{"compound": "Ba3MgO4", "space_group": "Cmmm, #65", "method": "PBEsol", "remark": "without LO-TO splitting", "top optical phonon [cm-1]": 453}
{"compound": "1T-HfSe2", "space_group": "P-3m1", "system": "+1.6% uniaxial strain along [1-100]", "method": "vdW-DF3-opt1", "calculated smallest direct gap [eV]": 1.296, "experimental value": "unstrained HfSe2 (1T, P-3m1): smallest direct gap 2.02 eV (reflectivity)"}
{"compound": "HfZrTiTeO5", "space_group": "P1, #1", "method": "r²SCAN", "hole mass (harmonic mean over directions) [m_e]": 1.190}
{"compound": "CoW", "space_group": "Pm-3m, #221", "method": "HSE12s", "remark": "not the ground state; without LO-TO splitting", "top optical phonon [cm-1]": 261}
{"compound": "Ba2Zn2AsSbF2", "space_group": "P4mm, #99", "system": "-1.5% uniaxial strain along [100], other dimensions held", "method": "PBEsol", "remark": "doubtful: the smearing may have much effect on the result", "lowest optical phonon at the zone centre (negative if imaginary) [cm⁻¹]": 46.61}
{"compound": "Ti2InZn", "space_group": "P4/mmm, #123", "method": "r²SCAN", "volume [Å³/atom]": 17}
{"compound": "Ga3AsSb2", "space_group": "P63mc, #186", "system": "on the lattice of Al3AsSb2", "method": "HISS", "calculated smallest direct gap [eV]": 0.271}
{"compound": "BeZn2CdTe4", "space_group": "P-42m, #111", "method": "evGW0@r2SCAN", "calculated band gap [eV]": 2.6}
{"compound": "NaAgSe", "space_group": "F-43m, #216", "method": "PET-OMat-S (machine-learned potential)", "longitudinal speed of sound in a polycrystal [km/s]": 3.393, "transverse speed of sound in a polycrystal [km/s]": 1.747, "elastic Debye temperature [K]": 203.0}
{"compound": "Cd4BeTe5", "space_group": "Imm2", "method": "GW (G0W0@r2SCAN)", "calculated smallest direct gap [eV]": 1.968}
{"compound": "BaSb2O6 (barium metaantimonate)", "space_group": "Pbam, #55", "method": "N12", "volume [Å³/atom]": 13, "experimental value": "BaSb2O6 (P-31m): volume 15.59 Å³/atom (294 K, diffraction)"}
{"compound": "La2YScO6", "space_group": "R3", "method": "HSE06", "calculated band gap [eV]": 5.6}
{"compound": "CsRhSe2", "space_group": "P-3m1, #164", "method": "PBEsol", "elastic Debye temperature [K]": 245.9}
{"compound": "YScInN3", "space_group": "I4mm, #107", "system": "-0.8% biaxial strain in the (001) plane", "method": "LDA", "volume [Å³/atom]": 12}
{"compound": "Au3PS4", "space_group": "P-43m", "method": "BLYP", "volume [Å³/atom]": 24}
{"compound": "La2Ti2O7 (lanthanum dititanate)", "space_group": "C2/m, #12", "method": "RS-DDH", "calculated band gap [eV]": 6.4, "experimental value": "La2Ti2O7 (P21): optical gap 4.0 eV"}